DFT (r2SCAN) gives BiMn3(IO3)(SeO3)7 (P1) a maximum on-site magnetic moment of 2.48 μB, a magnetization of 0.00 T and a FM stabilisation energy against the most favourable competing order of -2 meV per magnetic atom.
r2SCAN+U predicts that MnTi4O10 (I41/a) has a maximum on-site magnetic moment of 2.57 μB, a magnetization of 0.00 T and a FM stabilisation energy against the most favourable competing order of -1 meV per magnetic atom.
r2SCAN+U gives Rb₂FeSi₃O₉ (No. 2) (remark: the magnetic order is undecided) a maximum on-site magnetic moment of 3.55 μB, a magnetization of 0.23 T and a FM stabilisation energy against the most favourable competing order of 0.0 meV per magnetic atom.
DFT (r2SCAN) predicts that Ni₂Pt₃ (No. 166) has a maximum on-site magnetic moment of 1.11 μB, a magnetization of 0.00 T, a magnitude of the spin polarization at the Fermi level of 0.00 % and a FM stabilisation energy against the most favourable competing order of -19 meV per magnetic atom.
DFT (r2SCAN) predicts that Co2Pt3Cd (P4/mmm) (remark: the magnetic order is undecided) has a maximum on-site magnetic moment of 2.24 μB, a magnetization of 0.00 T, a magnitude of the spin polarization at the Fermi level of 0.00 % and a FM stabilisation energy against the most favourable competing order of -4 meV per magnetic atom.
Experiment gives ScFe2 (P63/mmc) a net moment of 0.773 μB/atom (at 4 K, from magnetisation isotherms, on a powder). DFT (r2SCAN) predicts that C14 ScFe₂ (No. 194) has a maximum on-site magnetic moment of 2.49 μB, a magnetization of 0.91 T, a magnitude of the spin polarization at the Fermi level of 50 % and a FM stabilisation energy against the most favourable competing order of 102 meV per magnetic atom.
r2SCAN+U+rVV10 predicts that Co2TaSbO6 (P21) has a maximum on-site magnetic moment of 2.61 μB, a magnetization of 0.00 T and a FM stabilisation energy against the most favourable competing order of -2 meV per magnetic atom.
DFT (r2SCAN) predicts that Pr₁₂AlGe₈Si₃ (No. 38) (remark: 4f moments left out) has a maximum on-site magnetic moment of 0.13 μB, a magnetization of 0.00 T, a magnitude of the spin polarization at the Fermi level of 0.00 % and a FM stabilisation energy against the most favourable competing order of -7 meV per magnetic atom.
DFT (r2SCAN) gives Mg11Zn4VSe16 (I4/mmm) a maximum on-site magnetic moment of 2.45 μB, a magnetization of 0.05 T, a magnitude of the spin polarization at the Fermi level of 88 % and a FM stabilisation energy against the most favourable competing order of 6 meV per magnetic atom.
DFT (r2SCAN) predicts that ScZrCoAl3 (P-3m1) has a maximum on-site magnetic moment of 1.32 μB, a magnetization of 0.09 T, a magnitude of the spin polarization at the Fermi level of 54 % and a FM stabilisation energy against the most favourable competing order of 4 meV per magnetic atom.
DFT (r2SCAN) gives Co₄Ir₅ (No. 71) a maximum on-site magnetic moment of 1.91 μB, a magnetization of 0.00 T, a magnitude of the spin polarization at the Fermi level of 0.00 % and a FM stabilisation energy against the most favourable competing order of -27 meV per magnetic atom.
DFT (r2SCAN) predicts that Y12Co35GaB24 (Cmmm) (remark: the magnetic order is undecided) has a maximum on-site magnetic moment of 0.71 μB, a magnetization of 0.05 T and a magnitude of the spin polarization at the Fermi level of 1 %.
DFT (r2SCAN) predicts that GdAg7ZnSn3Te4Se8 (P1) (remark: the magnetic order is undecided) has a maximum on-site magnetic moment of 6.99 μB, a magnetization of 0.12 T and a FM stabilisation energy against the most favourable competing order of 0.0 meV per magnetic atom.
r2SCAN+rVV10 gives BaY4Ga5 (Cmcm) (remark: the magnetic order is undecided) a maximum on-site magnetic moment of 0.11 μB, a magnetization of 0.03 T and a magnitude of the spin polarization at the Fermi level of 29 %.
DFT (r2SCAN) gives Ba₃IrO₆ (No. 12) a maximum on-site magnetic moment of 1.19 μB, a magnetization of 0.00 T and a FM stabilisation energy against the most favourable competing order of -28 meV per magnetic atom.
r2SCAN+U predicts that Mg₁₃Ni₄VO₁₈ (No. 12) has a maximum on-site magnetic moment of 2.20 μB, a magnetization of 0.00 T and a FM stabilisation energy against the most favourable competing order of -50 meV per magnetic atom.
r2SCAN+rVV10 predicts that K₂Ti₃Te₄ (No. 12) (remark: the magnetic order is undecided) has a maximum on-site magnetic moment of 1.26 μB, a magnetization of 0.00 T and a magnitude of the spin polarization at the Fermi level of 0.00 %.
r2SCAN+rVV10 predicts that K₆YZr₄Se₁₀ (No. 160) (remark: the magnetic order is undecided) has a maximum on-site magnetic moment of 0.23 μB, a magnetization of 0.02 T and a magnitude of the spin polarization at the Fermi level of 12 %.
DFT (r2SCAN) predicts that Mn₂FeGaAl₂ (No. 38) has a maximum on-site magnetic moment of 3.26 μB, a magnetization of 0.00 T, a magnitude of the spin polarization at the Fermi level of 0.00 % and a FM stabilisation energy against the most favourable competing order of -68 meV per magnetic atom.
DFT (r2SCAN) gives GdY₂Sc₂ZrO₁₂ (No. 8) (remark: the magnetic order is undecided) a maximum on-site magnetic moment of 6.85 μB, a magnetization of 0.37 T and a FM stabilisation energy against the most favourable competing order of -1 meV per magnetic atom.
r2SCAN+U predicts that KNaMnAs₂O₆ (No. 4) has a maximum on-site magnetic moment of 4.08 μB, a magnetization of 0.00 T and a FM stabilisation energy against the most favourable competing order of -2.8 meV per magnetic atom.
DFT (r2SCAN) predicts that Nb2FeAl3 (P4332) has a maximum on-site magnetic moment of 2.19 μB, a magnetization of 0.00 T, a magnitude of the spin polarization at the Fermi level of 0.00 % and a FM stabilisation energy against the most favourable competing order of -18 meV per magnetic atom.
DFT (r2SCAN) gives Y₄MgGeSi₂ (No. 140) (remark: the magnetic order is undecided) a maximum on-site magnetic moment of 0.05 μB, a magnetization of 0.04 T, a magnitude of the spin polarization at the Fermi level of 14 % and a FM stabilisation energy against the most favourable competing order of 3 meV per magnetic atom.
In experiments on BaFeO2.5 (monoclinic vacancy-ordered perovskite, P21/c), the ordered moment is 4.2 μB (for Fe, 300 K, neutron powder diffraction). hybrid DFT (HSE06) predicts that Ba2Fe2O5 (P4/mmm) has a maximum on-site magnetic moment of 3.77 μB, a magnetization of 0.00 T and a FM stabilisation energy against the most favourable competing order of -270 meV per magnetic atom.